{"compound": "Ag", "space_group": "Fm-3m", "system": "Pt substituting for Ag, 1 in 27", "method": "DFT-PBEsol", "remark": "doubtful", "density of states within about 0.4 eV of the Fermi level [states/eV per atom]": 0.335}
{"compound": "4Hb-TaSe2", "space_group": "P63/mmc", "system": "Fe at the Ta position (site 2 of 2), substituted fraction x = 1/12", "method": "DFT-HSE06", "density of states within about 0.4 eV of the Fermi level [states/eV per atom]": 0.357}
{"compound": "Hf3ZrRh2", "space_group": "P4mm", "system": "W substituting for Zr, 1 in 4", "method": "rMS-RPBEl", "density of states within about 0.4 eV of the Fermi level [states/eV per atom]": 0.701}
{"compound": "Ba2Ti2O5", "space_group": "P4/mmm", "system": "neutral Ba vacancy (8-fold site), 36-atom cell", "method": "DFT-HSE06", "density of states within about 0.4 eV of the Fermi level [states/eV per atom]": 0.284}
{"compound": "delafossite PdCoO2", "system": "Rh at the Pd position, substituted fraction x = 1/7", "method": "DFT-r2SCAN", "density of states within about 0.4 eV of the Fermi level [states/eV per atom]": 0.196}
{"compound": "triclinic CuWO4", "measured": "ordered moment 0.67 μB (triclinic cuproscheelite, for Cu)", "method": "vdW-DF-C09", "remark": "not the ground state", "density of states within about 0.4 eV of the Fermi level [states/eV per atom]": 0.405, "largest spin moment on one atom [μB]": 0.000}
{"compound": "CoAl3", "space_group": "Cmcm", "system": "neutral Al vacancy (12-fold site), 24-atom cell", "method": "BEEF-vdW", "density of states within about 0.4 eV of the Fermi level [states/eV per atom]": 0.423, "spin polarisation near the Fermi level [%]": -1.65, "net spin moment of the cell [μB]": 0.296, "largest spin moment on one atom [μB]": 0.203}
{"compound": "monoclinic Ag2 Au3 Sn1", "space_group": "C2", "method": "DFT-PBEsol", "density of states within about 0.4 eV of the Fermi level [states/eV per atom]": 0.292, "energy of mixing from Ag5Sn and Au5Sn in the C2/m structure [meV/atom]": -34.72}